Simulation summary

Formula	Symmetry	System	experimental value	Theory	Remark	Result
hexagonal MoRu (11-20) surface	P-6m2	d_slab = 5.5 Å	-	DFT (PBEsol)	-	average nearest-neighbor distance 2.570 Å; z_max − z_min of the slab's atomic positions 3.771 Å; shortest interatomic contact 2.560 Å
orthorhombic In2Ga2P3As	Cmm2	-	-	DFT (PBE)	-	incompressibility 63 GPa
Pd2Ni3	Immm	-	-	DFT (PBEsol)	-	magnetization M 0.55 μ_B/atom
monoclinic Mg2CdCu3O6	Cm	-	-	DFT (PBE)	-	average nearest-neighbor distance around Cu (CN = 4) 1.981 Å
orthorhombic ScNbO4 (100) surface	Pmn21	d_slab = 10.2 Å	-	DFT (PBEsol)	-	surface energy γ 1.04 J/m^2
rocksalt LiCl (110) surface	-	d_slab = 14.6 Å	bulk LiCl (NaCl structure, Fm-3m): band gap = 9.4 eV	HSE06@PBE	-	calculated smallest valence-to-conduction band gap at the same k-point 6.432 eV
alpha-Ga4GeO8	C2/m	neutral hydrogen at an interstitial site (H_{i}), calculated in a cell of 26 atoms	-	DFT (PBEsol)	-	largest displacement of a host atom 0.195 Å
Ca2PbO4	Pbam	-	volume = 13.73 Å³/atom (diffraction)	SevenNet-0 (machine-learned potential)	-	V/N 14.3 Å3/atom
B1 CdO (001) surface	-	d_slab = 20.9 Å	-	DFT-LDA	-	average nearest-neighbor distance 2.325 Å; z_max − z_min of the slab's atomic positions 18.64 Å; shortest interatomic contact 2.317 Å
rocksalt InTe (001) surface	-	d_slab = 15.4 Å	-	DFT (PBE)	doubtful: it includes the strain energy of another functional's geometry	surface energy γ 0.11 J/m^2
TiTaC2	R-3m	-	-	DFT (PBEsol)	-	formation energy per atom -0.85 eV atom⁻¹
t-HfO2 (100) surface	-	d_slab = 9.0 Å	-	DFT (PBE)	-	average nearest-neighbor distance 2.071 Å; z_max − z_min of the slab's atomic positions 7.367 Å; shortest interatomic contact 2.019 Å
trigonal Mg4S2SeTe	P3m1	neutral vacant magnesium site (VMg) (next to 3 S and 1 Se), 32-atom supercell, elemental reference states	-	DFT (PBE)	-	defect formation enthalpy ΔH_f 4.81 eV
MnVO4	Cmmm	-	-	MACE-MPA-0 (machine-learned potential)	-	incompressibility 140 GPa
ZrGa3	I4/mmm	(100) surface, 7.8 Å film	-	DFT (PBE)	-	surface energy γ 1.47 J/m^2
tetragonal TiVO4	P-421m	-	-	DFT (PBE)	without LO-TO splitting	highest phonon wavenumber at q = 0 (without LO–TO splitting) 718 cm⁻¹
monoclinic ordered W0.5Mo0.5S2	Cm	free-standing 2D crystal, 1-layer slab	-	HSE06@PBE	-	CBM depth below vacuum 3.69 eV
AgP2	P21/c	(001) surface, 10.9 Å film	-	PBE+D3	-	CBM depth below vacuum 5.11 eV
trigonal SnO2 (0001) surface	P3221	d_slab = 10.4 Å	SnO2 (P42/mnm): electron affinity = 4.8 eV	DFT (r2SCAN)	-	CBM depth below vacuum 5.33 eV
TiP	P63/mmc	(11-20) surface, 8.6 Å film	-	PET-MAD-S 1.6 (machine-learned potential)	-	surface energy γ 1.78 J/m^2
L11 NiCu (10-10) surface	R-3m	d_slab = 5.0 Å	-	DFT (PBEsol)	doubtful	magnetization M 0.18 μ_B/atom
trigonal GePb3C3Sn (11-20) surface	P3m1	d_slab = 9.9 Å	-	DFT (PBEsol)	-	ionization potential (IP) 4.64 eV
CdZnSn2O6	R3	Sb substituting for Sn (site 1 of 2), 1 in 8	-	DFT (PBEsol)	-	ΔE_sub 1.20 eV
hexagonal ordered Ta0.5Nb0.5N	P-6m2	neutral vacant niobium site (VNb), 36-atom supercell, elemental reference states	-	DFT (PBE)	doubtful: it includes the strain energy of another functional's geometry	defect formation enthalpy ΔH_f 3.23 eV
AuSbTe2	R3m	(11-20) surface, 6.2 Å film	-	DFT (PBE)	-	average nearest-neighbor distance 2.797 Å; z_max − z_min of the slab's atomic positions 4.391 Å; shortest interatomic contact 2.688 Å
trigonal InAlGa4As6	P3m1	-	-	DFT (PBEsol)	-	formation energy per atom -0.29 eV atom⁻¹
rhombohedral W3Mn (0001) surface	R-3m	d_slab = 4.5 Å	-	DFT-LDA	-	electronic DOS in a window of about ±0.2 eV centered on the Fermi energy 0.905 states/eV per atom; electron spin polarization in an energy window around E_F 5.72 %; largest on-site spin moment 2.485 μB
monoclinic Mg5ZnO6 (100) surface	C2/m	d_slab = 19.0 Å	-	PBE0@PBE	-	ionization potential (IP) 6.80 eV
orthorhombic ordered Ta0.5Nb0.5P (010) surface	Imm2	d_slab = 5.0 Å	-	DFT (PBE)	-	surface energy γ 2.71 J/m^2
monoclinic Mn3FePt5Ni7	P2	-	-	PET-OMat-S (machine-learned potential)	-	Voigt–Reuss–Hill shear modulus 89.98 GPa; Hill-averaged Young's modulus 229.8 GPa; frequency of the highest optical mode at Γ in the computed cell 268.4 cm⁻¹; formation energy referenced to the Cmm2 phases of Fe4Pt5Ni7 and Mn4Pt5Ni7 -3.790 meV/atom
trigonal ordered Hf0.5Zr0.5N	P-3m1	vanadium dopant on a hafnium site, 1 out of 8	-	DFT (PBEsol)	-	electronic DOS in a window of about ±0.4 eV centered on the Fermi energy 0.300 states/eV per atom
trigonal GaAl5N6	P31m	carbon dopant on a nitrogen site (CN) (site 1 of 3), 1 out of 18	-	WC	-	total spin magnetic moment of the cell 1 μB; largest on-site spin moment 0.181 μB